Simulation summary

According to HSEsol, MgCdO2 (space group Pna21) has a theoretical band gap of 2.86 eV. At the TASK level, orthorhombic Mg₂AsN₃ (space group Cmc2₁, #36) shows a theoretical band gap of 4.27 eV. According to HSE06 hybrid DFT, MgGa2SnN4 (space group I-42m) has a theoretical band gap of 2.44 eV. At the HSE06 hybrid DFT level, tetragonal GaCuSiSe₄ (space group I-4, #82) shows a theoretical band gap of 2.60 eV. At the HSE06 hybrid DFT level, cubic RuAs₁₂O₂₀ (space group I23, #197) shows a theoretical band gap of 2.52 eV. At the r2SCAN meta-GGA level, tetragonal AgPm₂ (space group P4/mmm, #123) (remark: 4f levels left out) shows a theoretical band gap of 0.00 eV. According to r2SCAN meta-GGA, beta-CrHgO₄ has a theoretical band gap of 1.76 eV. At the r2SCAN+U level, monoclinic Cu₂Ca₄O₇ (space group P2₁/c, #14) shows a theoretical band gap of 1.06 eV. At the HSE06 hybrid DFT level, monoclinic BeGeAsP (space group Cc, #9) shows a theoretical band gap of 1.37 eV. At the DFT (PBEsol) level, cubic Ni₃Hf₃Sb₄ (space group I-43d, #220) shows a theoretical band gap of 0.56 eV. According to r2SCAN meta-GGA, monoclinic Fe₃Se₄S₂ (space group Pm, #6) has a theoretical band gap of 0.82 eV. At the r2SCAN meta-GGA level, orthorhombic TaGaO₄ (space group Pnc2, #30) shows a theoretical band gap of 3.98 eV. In experiments on TaGaO4 (P2/c), the band gap is 4.61 eV (powder, diffuse reflectance). According to HSE06 hybrid DFT, orthorhombic Au₃AsTe₄ (space group Pmn2₁, #31) (remark: without spin-orbit coupling) has a theoretical band gap of 0.06 eV. According to an optimally tuned hybrid with spin-orbit coupling, monoclinic Cu2SiS3 (space group Cc) has a theoretical band gap of 2.64 eV. Experiment gives it a band gap of 2.56 eV (powder). According to TASK, tetragonal BeZnSi₂N₄ (space group I-4, #82) has a theoretical band gap of 4.67 eV. At the DD-RSH-CAM with spin-orbit coupling level, ZnBeO2 (space group I-42d) shows a theoretical band gap of 6.33 eV. At the HSE06 hybrid DFT level, rhombohedral Cd₄TeS₃ (space group R3m, #160) shows a theoretical band gap of 0.66 eV. At the HSE06 hybrid DFT level, monoclinic DySb₃S₆ (space group P2₁/m, #11) (remark: 4f levels left out) shows a theoretical band gap of 1.51 eV. According to HSE06 hybrid DFT, orthorhombic IrSnCuS₄ (space group Imma, #74) has a theoretical band gap of 1.54 eV. At the HSE06 hybrid DFT level, orthorhombic Cr₂BaO₄ (space group Pmmn, #59) shows a theoretical band gap of 3.75 eV. According to HSE06 hybrid DFT, tetragonal Pb₄Se₃S (space group P4/mmm, #123) has a theoretical band gap of 0.68 eV. At the rev-vdW-DF2 level, orthorhombic BiAuK₂ (space group Cmcm, #63) shows a theoretical band gap of 0.98 eV. According to HSE06 hybrid DFT, defect chalcopyrite Ga₂CdTe₄ has a theoretical band gap of 1.95 eV. According to HSE06+D3, rhombohedral Sc₂CBr₂ (space group R-3m, #166) has a theoretical band gap of 1.44 eV. According to r2SCAN meta-GGA, tetragonal Pd₈Ca (space group I4/mmm, #139) has a theoretical band gap of 0.00 eV. At the HSE06 hybrid DFT level, orthorhombic FeY₂SbO₇ (space group Imma, #74) shows a theoretical band gap of 3.39 eV. According to HSE06 hybrid DFT, monoclinic ZrNa₂TeO₆ (space group P2₁/c, #14) has a theoretical band gap of 4.68 eV. At the HSE06 hybrid DFT level, cubic perovskite TaAgO₃ shows a theoretical band gap of 3.45 eV. At the HSE06 hybrid DFT level, orthorhombic Ta₂AlO₆ (space group Cmmm, #65) shows a theoretical band gap of 1.05 eV. At the r2SCAN meta-GGA level, Ru₂Y₂O₇ pyrochlore shows a theoretical band gap of 0.13 eV. At the r2SCAN meta-GGA level, orthorhombic BeDyCsTe₃ (space group Cmcm, #63) (remark: 4f levels left out) shows a theoretical band gap of 1.71 eV. At the r2SCAN meta-GGA level, rhombohedral PbSc₂S (space group R3m, #160) shows a theoretical band gap of 0.00 eV.